Q: What does PBE give for CPb₃ (P4̄m2)?
A: The enthalpy of formation is 0.85 eV/atom.

Task: estimate the PBE result for ordered Sn₀.₅Ge₀.₅O₂ (Cmmm).
Answer: calculated minimum direct band gap 1.002 eV

Q: What does PBE give for WTi₃Si₄ (Pmm2) (-1% biaxial strain in the (001) plane)?
A: The unit-cell edge length a is 2.981 Å, the b-axis length is 8.074 Å, the unit-cell edge length c is 4.915 Å, the crystal density is 6.173 g/cc, the average nearest-neighbor distance ⟨dNN⟩ is 2.613 Å and the shortest Ti–X distance (X in the first shell) is 2.607 Å.

Task: estimate the r2SCAN result for ZrN (F-43m).
Answer: V/N 15.3 Å³ per atom
Experiment gives ZrN (Fm-3m) a volume of 11.99 Å³/atom (diffraction).

Q: What does SCAN give for Ta₄VN₅ (P6̄m2) (-1.6% biaxial strain in the (0001) plane)?
A: The average DOS within approximately ±0.2 eV of the Fermi level is 0.044 states/eV per atom, the strain energy is 14.54 meV per atom and the direction-averaged in-plane stress σip (positive for tension) is -13.93 GPa.

Task: estimate the WC result for IrAl₂ (Fm3̄m).
Answer: lowest ω_opt(Γ) (< 0 if imaginary) 245.2 cm^-1

Q: What does GW (G₀W₀@PBE) give for 3R-MoS₂?
A: The calculated energy band gap is 1.36 eV.

Task: estimate the PBEsol+D3 result for trigonal Te (+1.5% biaxial strain in the (0001) plane).
Answer: strain energy 2.230 meV per atom and direction-averaged in-plane stress σip (positive for tension) 0.757 GPa

Q: What does PBE give for CoNiAl₂ (P4/mmm) (-1.2% biaxial strain in the (100) plane)?
A: The average DOS within approximately ±0.2 eV of the Fermi level is 0.597 states/eV per atom and the mean carrier speed at the Fermi energy is 3.663 10⁵ m/s.

Task: estimate the MACE-MPA-0 (machine-learned potential) result for Th2CoN3 (Immm).
Answer: V/N 14.2 Å³ per atom

Q: What does r2SCAN give for Y₂CdP₂Br₂ (R3m) (+1.5% biaxial strain in the (0001) plane)?
A: The strain energy is 3.478 meV per atom and the direction-averaged in-plane stress σip (positive for tension) is 1.309 GPa.

Task: estimate the HSE06@PBE result for Ga₃Al₃P₅As (Pmm2) (+1% uniaxial strain along [100], other dimensions held).
Answer: calculated energy band gap 2.11 eV

Task: estimate the Stillinger-Weber (force field) result for a sheet of MoSeTe (-1.5% uniaxial strain along a shortest lattice vector).
Answer: strain energy 2.167 meV per atom and uniaxial stress (tension positive) -1.363 N/m

Q: What does PBE give for MgSiN2 (R3m)?
A: The V/N is 11.1 Å³ per atom.

Task: estimate the PBE+D3(BJ) result for SrIBr (P4/nmm) (at 0.5 GPa).
Answer: V/N 36.7 Å³ per atom

Q: What does SevenNet-l3i5 (machine-learned potential) give for GdRuNiSi₂ (I4̄m2)?
A: The lowest ω_opt(Γ) (< 0 if imaginary) is 101.6 cm^-1.